| compound | symmetry | case | method | remark | result | experimental value |
|---|---|---|---|---|---|---|
| NiAs-type CuSn | - | - | DFT (r2SCAN) | - | average volume per atom 18.6 Å³ per atom | volume 19.33 Å³/atom (diffraction) |
| rutile GeO2 | P42/mnm | - | r2SCAN+U | - | 4-phonon to total scattering rate ratio τ$_{4ph}$⁻¹/τ$_{tot}$⁻¹ for heat-carrying modes (phonon BTE, r2SCAN+U, 300 K) 2.4 %; enhancement of lattice thermal conductivity by isotopic purification at 300 K (r2SCAN+U) 5.52 % | - |
| orthorhombic ordered Sc$_{0.5}$Al$_{0.5}$N | Pmc2$_{1}$, #26 | - | r2SCAN, of the electrons alone, at long wavelengths | - | refractive index (RI) 2.318; Δn 0.081 | - |
| monoclinic Mn(BF$_{4}$)F | C2/c, #15 | (001) slab | r2SCAN+U | - | specific surface energy 0.30 J/m^2 | - |
| LiNbO3-type ZnTiO3 | R3c | - | r2SCAN+rVV10 | - | density 5.27 g cm⁻³; energy above the lowest-energy combination of other phases 25 meV per atom; cohesive energy per atom 5.71 eV per atom | ZnTiO3 (R-3): density 5.16 g/cm³ |
| cubic Er$_{3}$Au$_{3}$Sb$_{4}$ | I$\bar{4}$3d, #220 | (310) slab | r2SCAN+rVV10 | - | specific surface energy 1.20 J/m^2 | - |
| tetragonal PrScSi | I4/mmm, #139 | - | DFT (r2SCAN) | 4f levels left out | calculated E$_{g}$ 0.00 eV | - |
| orthorhombic Zn$_{2}$BeO$_{3}$ | Imm2, #44 | - | r2SCAN's bands fitted to HSE06's (with spin-orbit coupling) | - | E$_{g}$ of the adopted band structure in HSE06 with spin-orbit interaction 3.59 eV | - |